First-principles data

Compound	Symmetry	Case	Method	Result	experiment
Ti4AuAl3	P4/mmm	-	r2SCAN+SOC	theoretical band gap 0.00 eV	-
Hf3Mn2Ag	P4/mmm	-	r2SCAN meta-GGA	density of states within about 0.2 eV of the Fermi level 0.637 states/eV per atom	-
Zn2MgWO6	P2_1/c	-	r2SCAN meta-GGA	volume 10.3 Å³/atom	-
calcium molybdate	I4_1/a	at 16 GPa	GGA-PBEsol	volume 11.1 Å³/atom	CaMoO4 (I41/a) at ambient pressure: volume = 12.98 Å³/atom (diffraction)
CuInSnSe4	Imma	-	DFT-LDA	density of states within about 0.4 eV of the Fermi level 0.323 states/eV per atom	-
CsPbInCl6	P312	-0.75% biaxial strain in the (0001) plane	HSE06 hybrid DFT	volume 37.5 Å³/atom	-
MgZnSSe	Pm	-0.8% biaxial strain in the (001) plane	N12	mean electronic relative permittivity 5.125; long-wavelength refractive index (mean over directions) 2.264	-
SrBF5	Pmn21	-	r2SCAN meta-GGA	energy of formation -3.62 eV/atom	-